1. nitratine (sodium nitrate), -0.5% strain applied along the [11-20] axis: DFT (r2SCAN) calculated smallest direct gap 3.852 eV
2. trigonal NaSbSeTe [P3m1]: GW (G0W0@PBE) calculated smallest direct gap 0.585 eV
3. orthorhombic InGaN2 [Pmc21], -1% strain applied along the [001] axis: HSE06@PBE calculated smallest direct gap 1.458 eV [experiment: In0.5Ga0.5N (alloy, wurtzite, P63mc): band gap = 1.75 eV (film, 295 K, optical absorption)]
4. rhombohedral H2HfTeO6 [R-3]: DFT (r2SCAN) calculated smallest direct gap 3.755 eV
5. rhombohedral InGaO3 [R3c]: HSE06@PBE calculated smallest direct gap 3.382 eV [experiment: InGaO3 (β-Ga2O3 type, C2/m): band gap = 3.3 eV (approximate)]
6. HfZrSe4, isolated sheet: DFT (LDA) calculated smallest direct gap 0.328 eV
7. CdMg3O4 [Pm]: DFT-PBEsol calculated smallest direct gap 1.710 eV
8. In2TeSe, isolated sheet, both in-plane lattice constants changed by -2%: HSE06@PBE calculated smallest direct gap 1.690 eV
9. cinnabar-type mercury telluride, at 2 gigapascals: PBE0@PBE calculated smallest direct gap 1.644 eV [experiment: HgTe (zincblende, F-43m) at ambient pressure: band gap = 0.0 eV (298 K, zero-gap, direct)]
10. orthorhombic Li3PS2Se2 [Fmm2]: DFT-PBE calculated smallest direct gap 1.789 eV
11. tetragonal InYAl2N4 [P-42m]: r2SCAN+rVV10 calculated smallest direct gap 2.327 eV
12. CsBiF4 [R-3m], at 6 GPa: HSE06@PBE calculated smallest direct gap 6.071 eV
13. trigonal Mo2SSeTe2 [P3m1]: PBE+D3(BJ) calculated smallest direct gap 1.078 eV
14. rock-salt YN [Fm-3m]: GW (G0W0@PBE) calculated smallest direct gap 0.977 eV [experiment: smallest direct gap = 1.45 eV (powder, optical absorption edge)]
15. α-boron, -2.4% equibiaxial strain in (10-10): WC calculated smallest direct gap 1.666 eV [experiment: B (amorphous): smallest direct gap = 2.08 eV (298 K, onset of direct absorption, tentative assignment, 0.37 um film, optical absorption)]
16. hexagonal KGaSiO4 [P63]: DFT (LDA) calculated smallest direct gap 3.982 eV
17. rutile hafnium oxide: DFT-PBEsol calculated smallest direct gap 3.893 eV [experiment: HfO2 (monoclinic, P21/c): smallest direct gap = 5.61 eV (powder, 300 K, diffuse reflectance)]
18. epsilon-cobalt monosilicide, -1% equibiaxial strain in (001): PBEsol0 calculated smallest direct gap 0.827 eV
19. monoclinic SnZnSi2O6 [C2/c], +0.75% equibiaxial strain in (100): HSE06@PBE calculated smallest direct gap 4.307 eV
20. tetragonal Sc2InAlN4 [P4/mmm]: LDA (VWN) calculated smallest direct gap 0.747 eV
21. trigonal MgZn4O5 [P3m1], P3m1 chemical order, 10% hetero-pairs: DFT-PBEsol calculated smallest direct gap 0.881 eV [experiment: Zn0.8Mg0.2O (alloy, Fm-3m): smallest direct gap = 4.73 eV (film, abstract says band gap)]
22. tetragonal bismuth oxyselenide (Bi2O2Se) [I4/mmm], at 4.5 gigapascals: HSE06@PBE calculated smallest direct gap 2.199 eV
23. tetragonal Cd2HgSe3 [I-4m2]: DFT-PBE (remark: doubtful: the gap is so narrow that the bands may be crossed or inverted) calculated smallest direct gap 0.118 eV
24. cubic lead hafnate, relaxed from Pmmm: DFT (LDA) calculated smallest direct gap 2.378 eV [experiment: PbHfO3 (perovskite, Pbam): band gap = 3.4 eV (optical measurement)]
25. trigonal AuScSe2 [P3m1]: HSE03 calculated smallest direct gap 0.595 eV
26. tetragonal SnMgS2 [I4mm]: LDA (VWN) calculated smallest direct gap 1.223 eV
27. AgBiS2 [R-3m]: revPBE+D3 calculated smallest direct gap 1.321 eV
28. CaZn2P2 [P-3m1], +1.5% biaxial strain in the (11-20) plane, other dimensions held: PBE+D3 calculated smallest direct gap 1.017 eV
29. PbSrHf2O6 [P4/mmm], at 12 GPa: mBJ calculated smallest direct gap 4.624 eV
30. tetragonal AlGaSb2 [P-4m2]: HSE06@PBE calculated smallest direct gap 1.274 eV
31. half-Heusler ScPdSb: DFT (r2SCAN) calculated smallest direct gap 1.238 eV
32. spinel cadmium indate: RPBE calculated smallest direct gap 1.113 eV